We ran rSCAN on griceite (lithium fluoride) (P = 7.5 GPa) and found that its volume per atom is 7.2 Å^3/atom. Measurements on LiF (Fm-3m) at ambient pressure find a volume of 8.17 Å³/atom (diffraction).